Computed values

| Compound | Space group | Case | Method | Remark | Ionization potential [eV] | measured |
|---|---|---|---|---|---|---|
| HfVO4 | Cmmm | (100) surface, 6.5 Å film | GGA-PBEsol | - | 6.09 | - |
| (110) ordered Ge0.5Si0.5O2 surface | I41md | 4.3 Å film | GGA-PBEsol | - | 8.70 | - |
| HfSiO4 (hafnium(IV) silicate) | F-43m | (110) facet, 11.7 Å film | GGA-PBE | - | 5.50 | - |
| (11-20) ordered AlP0.5As0.5 surface | R3m | 13.9 Å film | GGA-PBEsol | - | 5.47 | - |
| Ta2O5 (tantalum(V) oxide) | Cmmm | (010) facet, 13.0 Å film | GGA-PBEsol | - | 5.64 | - |
| CdHgZn3S5 | R3m | (11-20) surface, 7.8 Å film | GGA-PBE | - | 5.98 | - |
| MoSSe | P-3m1 | atomically thin sheet, 2 layers | r2SCAN+rVV10 | - | 4.80 | - |
| MgO | - | (001) film, about 8 Å thick | PBE+D3 | - | 5.37 | - |
| (11-20) α-germanium(II) telluride surface | - | 6.2 Å film | HSE06 hybrid DFT | - | 4.97 | - |
| InBiSb2Te6 | Cm | atomically thin sheet, 2 layers | PBE+D3(BJ) | doubtful | 4.74 | - |
| (10-10) wurtzite indium monophosphide surface | P63mc | 14.6 Å film | HSE06@PBE | - | 5.54 | InP (F-43m): ionisation energy = 5.75 eV |
| (0001) A-type scandium(III) oxide surface | - | 16.6 Å film | PW91 | - | 6.95 | - |
| Si3N4 (trisilicon tetranitride) | - | (0001)-oriented film, about 7 Å thick | GGA-PBE | - | 5.71 | - |
| zinc-blende CdS | F-43m | (110) surface, 16.5 Å film | GGA-PBE | - | 5.99 | CdS (phase not stated): ionisation energy = 6.7 eV (single crystal, (110) face, 1x1 surface) |
| moganite (silicon(IV) oxide) | C2/c | (001) facet, 10.3 Å film | GGA-PBEsol | - | 6.72 | SiO2 (amorphous): ionisation energy = 9.4 eV |
| (100) GaInTe5 surface | I-4 | 7.9 Å film | GGA-PBEsol | - | 5.32 | - |
| (010) monoclinic hafnium dioxide surface | - | 5.2 Å film | GGA-PBEsol | - | 3.89 | - |
| Si (elemental silicon) | C2/m | (100) facet, 10.4 Å film, hydrogen-capped | r2SCAN meta-GGA | - | 5.02 | - |
| (11-20) norsethite MgBaC2O6 surface | R-3m | 7.6 Å film | GGA-PBE | - | 6.37 | - |
| PbSO3 (lead sulphite) | P21/m | (010) facet, 8.0 Å film | GGA-PBEsol | - | 5.99 | - |
| (010) AlGa2P2As surface | Imm2 | 7.8 Å film | RPBE | - | 5.25 | - |
| chalcopyrite ZnSnP2 | I-42d | (110) surface, 7.9 Å film | HSE06@PBE | - | 5.56 | ZnSnP2 (I-42d): ionisation energy = 5.2 eV |
| SnGeS4 | - | sheet | PBE+D3(BJ) | - | 6.36 | - |
| GaTe (gallium monotelluride) | R3m | atomically thin sheet, 3 layers | DFT-LDA | doubtful | 4.93 | GaTe (C2/m): ionisation energy = 4.95 eV |
| (100) Al3PAs2 surface | I-4m2 | 5.9 Å film | RPBE | - | 5.18 | - |
| (11-20) ordered AlP0.2As0.8 surface | R3m | 6.0 Å film | HSE03 | - | 5.74 | - |
| MgSiO3 | C2/m | (100) surface, 10.3 Å film | GGA-PBEsol | - | 6.53 | - |
| (110) BiSrBaCl surface | P4/mmm | 6.6 Å film | GGA-PBEsol | - | 3.34 | - |
| (110) c-boron nitride surface | - | 5.1 Å film | WC | - | 6.62 | - |
| (001) alpha-PbO2-type tin(IV) oxide surface | Pbcn | 10.6 Å film | DFT-LDA | - | 7.50 | SnO2 (P42/mnm): ionisation energy = 7.9 eV (valence band maximum relative to vacuum) |
| In2GaAlN4 | R3m | (11-20) surface, 6.7 Å film | GGA-PBE | - | 5.35 | - |
| (11-20) ordered Cd0.5Zn0.5Se surface | P3m1 | 12.4 Å film | GGA-PBE | - | 5.68 | - |